When Al6Cu2Ru (P-3m1) is calculated with PET-MAD-S 1.6 (machine-learned potential), the mean atomic volume is 16.2 Å3/atom.

As measured, SiO2 (C2/c) has a volume of 12.67 Å³/atom (298 K, diffraction). We ran LDA on moganite (silica) and found that its mean atomic volume is 11.5 Å3/atom.

We ran PET-OMat-S (machine-learned potential) on Al3Rh2Ir (C2/m) and found that its mean atomic volume is 13.6 Å3/atom.

We ran PET-OMat-S (machine-learned potential) on TaNiAl2 (I-4m2) and found that its mean atomic volume is 14.7 Å3/atom.

When RhIrO4 (Cmmm) is calculated with PBE, the mean atomic volume is 10.8 Å3/atom.

When HgZn2O3 (Cm) is calculated with PBEsol, the mean atomic volume is 13.4 Å3/atom.

We ran PET-OMAD-S (machine-learned potential) on Sn3Mg4SiN8 (R3m) and found that its mean atomic volume is 13.2 Å3/atom.

When SiGeN2O (P21) is calculated with PBE, the mean atomic volume is 13.3 Å3/atom.